SrO2 [Pna21] by AM05 => volume 15 Å³ per atom [measured: SrO2 (I4/mmm): volume 13.76 Å³/atom (diffraction)]
Y3Au2In [P4/mmm] by HSE => heat of formation -0.8 eV per atom
Ga2AlP3 [I-4m2], (001) biaxial strain, ε = +0.75% by TM => volume 20 Å³ per atom
solid hydrogen peroxide (HO) [P41212], pressure: 2 GPa by r²SCAN+D3(BJ) => softest optical mode frequency at q = 0 (negative if unstable) 109.6 cm⁻¹
BeAg2I4 [I-42m] by DFT-LDA (remark: doubtful: it includes the strain energy of another functional's geometry) => heat of formation -0.6 eV per atom
Ta3Mg [P4/mmm] by HISS => softest optical mode frequency at q = 0 (negative if unstable) 110.5 cm⁻¹
ordered PbS0.25Se0.5Te0.25 [P4/mmm], (001) biaxial strain, ε = +1% by HSE => theoretical band-gap energy 0.6 eV
HfZrNiGa3 [R3m] by HSE => theoretical band-gap energy 0.0 eV